Simulation summary

[PBE] D022 Ni3V, at a pressure of 16 GPa: near-Fermi-level density of states (DOS, window half-width ≈ 0.2 eV) = 0.644 states/eV per atom, Fermi-surface average of v_F = 2.804 10⁵ m/s, unscreened plasma energy averaged over polarisation directions = 3.938 eV, in-plane Drude plasma frequency = 3.992 eV, Drude plasma frequency for light polarized along c = 3.827 eV, orientation-averaged ρλ product = 11.43 10⁻¹⁶ Ω m²
[r2SCAN] ordered Ga0.5In0.5Sb (space group C2/m, no. 12): near-Fermi-level density of states (DOS, window half-width ≈ 0.2 eV) = 0.363 states/eV per atom, Fermi-surface average of v_F = 10.60 10⁵ m/s
[LDA] gallium selenide (space group Fm-3m, no. 225): near-Fermi-level density of states (DOS, window half-width ≈ 0.2 eV) = 0.377 states/eV per atom, Fermi-surface average of v_F = 10.74 10⁵ m/s, relative total energy (P-6m2 phase taken as zero) = 153.1 meV/atom
[PBEsol] CNb2 (space group P-3m1, no. 164): near-Fermi-level density of states (DOS, window half-width ≈ 0.2 eV) = 0.480 states/eV per atom, Fermi-surface average of v_F = 3.091 10⁵ m/s, shear modulus (VRH average) = 57.57 GPa, isotropic Young's modulus in the Voigt–Reuss–Hill (VRH) scheme = 159.6 GPa, elastic stiffness coefficient c11 = 429.2 GPa, elastic stiffness coefficient c12 = 153.0 GPa
[PBE] Sn2RuPdLa (space group I-4m2, no. 119), +0.8% uniaxial deformation along [001]: near-Fermi-level density of states (DOS, window half-width ≈ 0.2 eV) = 0.704 states/eV per atom, energy difference ΔE with respect to the unstrained lattice = 0.066 meV/atom, applied uniaxial stress (σ > 0 for tension) = 0.475 GPa
[PBEsol] NiPtGe (space group Pm, no. 6), +2% axial strain along [001] at fixed cross-section: near-Fermi-level density of states (DOS, window half-width ≈ 0.2 eV) = 0.277 states/eV per atom, energy difference ΔE with respect to the unstrained lattice = 4.238 meV/atom, applied uniaxial stress (σ > 0 for tension) = 5.043 GPa
[PBEsol] ZrHfN (space group Cmmm, no. 65), -2% uniaxial deformation along [010]: near-Fermi-level density of states (DOS, window half-width ≈ 0.2 eV) = 0.458 states/eV per atom, energy difference ΔE with respect to the unstrained lattice = 6.277 meV/atom, applied uniaxial stress (σ > 0 for tension) = -6.622 GPa
[LDA (VWN)] ordered CoSi0.5Ge0.5 (space group P4/mmm, no. 123), +2% axial strain along [110] at fixed cross-section: near-Fermi-level density of states (DOS, window half-width ≈ 0.2 eV) = 0.915 states/eV per atom, Fermi-surface average of v_F = 2.837 10⁵ m/s, DOS spin polarization near E_F = -45.25 %, largest local magnetic moment (spin contribution) = 0.512 μB
[revPBE+SOC] Cd2Pt (space group Fm-3m, no. 225): near-Fermi-level density of states (DOS, window half-width ≈ 0.2 eV) = 0.325 states/eV per atom, Fermi-surface average of v_F = 9.981 10⁵ m/s
[PBEsol] Hg3Se2Te (space group P-3m1, no. 164), keeping the Pb3Se2Te lattice: near-Fermi-level density of states (DOS, window half-width ≈ 0.2 eV) = 0.660 states/eV per atom
[PBEsol] CoMoSi4 (space group R-3m, no. 166): near-Fermi-level density of states (DOS, window half-width ≈ 0.2 eV) = 0.418 states/eV per atom
[LDA] niobium diselenide, 2D sheet, biaxial strain ε_∥ = +1%: near-Fermi-level density of states (DOS, window half-width ≈ 0.2 eV) = 0.902 states/eV per atom, energy difference ΔE with respect to the unstrained lattice = 2.515 meV/atom, mean in-plane stress (σ_xx + σ_yy)/2 (negative in compression) = 1.236 N/m
[optB88-vdW] WNb (space group Cmmm, no. 65), +1.5% uniaxial deformation along [010]: near-Fermi-level density of states (DOS, window half-width ≈ 0.2 eV) = 0.620 states/eV per atom, Fermi-surface average of v_F = 7.662 10⁵ m/s, energy difference ΔE with respect to the unstrained lattice = 2.157 meV/atom, applied uniaxial stress (σ > 0 for tension) = 2.584 GPa
[r2SCAN] Sn2Cu3Ag3 (space group Pm, no. 6), +2.4% isotropic strain within the (001) plane: near-Fermi-level density of states (DOS, window half-width ≈ 0.2 eV) = 0.241 states/eV per atom, energy difference ΔE with respect to the unstrained lattice = 4.461 meV/atom, average in-plane normal stress (+ tensile, − compressive) = 1.459 GPa
[LDA] niobium phosphide (space group F-43m, no. 216): near-Fermi-level density of states (DOS, window half-width ≈ 0.2 eV) = 1.027 states/eV per atom, Fermi-surface average of v_F = 2.933 10⁵ m/s
[revPBE+SOC] WC-type NbN (space group P-6m2): near-Fermi-level density of states (DOS, window half-width ≈ 0.2 eV) = 0.112 states/eV per atom
[PBEsol] FeMnSr2O6 (space group P4/mmm, no. 123), +1.6% (100) biaxial strain, out-of-plane dimension fixed: near-Fermi-level density of states (DOS, window half-width ≈ 0.2 eV) = 0.281 states/eV per atom, largest local magnetic moment (spin contribution) = 2.924 μB, energy difference ΔE with respect to the unstrained lattice = 6.298 meV/atom, average in-plane normal stress (+ tensile, − compressive) = 6.040 GPa
[PBE] BaSrRuO4 (space group I4mm), -4.5% biaxial strain in the (001) plane: near-Fermi-level density of states (DOS, window half-width ≈ 0.2 eV) = 0.380 states/eV per atom, energy difference ΔE with respect to the unstrained lattice = 59.73 meV/atom, average in-plane normal stress (+ tensile, − compressive) = -16.91 GPa
[PBEsol] SrPt5 (space group P6/mmm): near-Fermi-level density of states (DOS, window half-width ≈ 0.2 eV) = 0.584 states/eV per atom
[PBE] Co (space group Im-3m): near-Fermi-level density of states (DOS, window half-width ≈ 0.2 eV) = 1.502 states/eV per atom, Fermi-surface average of v_F = 3.236 10⁵ m/s, DOS spin polarization near E_F = -80.42 %, largest local magnetic moment (spin contribution) = 1.760 μB; vs experiment: Co (Im-3m): ordered moment 1.7 μB (film, for Co)
[LAK] TaHfSe4 (space group P2/m, no. 10), +2.4% (100) biaxial strain, out-of-plane dimension fixed: near-Fermi-level density of states (DOS, window half-width ≈ 0.2 eV) = 0.360 states/eV per atom
[PBE] ordered HfS0.5SeTe0.5 (space group P3m1, no. 156): near-Fermi-level density of states (DOS, window half-width ≈ 0.2 eV) = 0.198 states/eV per atom
[revPBE] WNbAsP3 (space group Cm, no. 8), at a pressure of 8 GPa: near-Fermi-level density of states (DOS, window half-width ≈ 0.2 eV) = 0.374 states/eV per atom
[PBE] CdPb2SeTe2 (space group I4mm, no. 107) (remark: doubtful): near-Fermi-level density of states (DOS, window half-width ≈ 0.2 eV) = 0.068 states/eV per atom
[WC] Al3NPSb (space group P3m1, no. 156): near-Fermi-level density of states (DOS, window half-width ≈ 0.2 eV) = 0.270 states/eV per atom
[PBEsol] ordered NiGe0.5Si0.5 (space group P21, no. 4), -0.5% isotropic strain within the (001) plane: near-Fermi-level density of states (DOS, window half-width ≈ 0.2 eV) = 0.359 states/eV per atom, energy difference ΔE with respect to the unstrained lattice = 0.328 meV/atom, average in-plane normal stress (+ tensile, − compressive) = -0.806 GPa
[r2SCAN] Ti2CSn MAX phase, sheared by +4.5% between the [0001] and [1-100] axes: near-Fermi-level density of states (DOS, window half-width ≈ 0.2 eV) = 0.444 states/eV per atom, energy difference ΔE with respect to the unstrained lattice = 9.284 meV/atom, shearing stress = 4.457 GPa
[PBE] Ag2Co3Eu (space group P6/mmm, no. 191) (remark: doubtful): near-Fermi-level density of states (DOS, window half-width ≈ 0.2 eV) = 1.652 states/eV per atom, DOS spin polarization near E_F = 11.05 %
[r2SCAN] Ag2Cu2PBr (space group P4mm), on the lattice of Ag2Cu2PCl (remark: doubtful: it relaxed to a cell whose proportions differ from the given one's by over 8%): near-Fermi-level density of states (DOS, window half-width ≈ 0.2 eV) = 0.110 states/eV per atom
[r2SCAN] ordered Zr0.25Ti0.75Si (space group Pm, no. 6), +0.5% isotropic strain within the (001) plane: near-Fermi-level density of states (DOS, window half-width ≈ 0.2 eV) = 0.280 states/eV per atom, energy difference ΔE with respect to the unstrained lattice = 0.554 meV/atom, average in-plane normal stress (+ tensile, − compressive) = 1.411 GPa
[PBE] NiAg2PtSi4 (space group Pm, no. 6): near-Fermi-level density of states (DOS, window half-width ≈ 0.2 eV) = 0.311 states/eV per atom
[rev-vdW-DF2] ReWS4 (space group P-6m2, no. 187), at a pressure of 6 GPa: near-Fermi-level density of states (DOS, window half-width ≈ 0.2 eV) = 0.507 states/eV per atom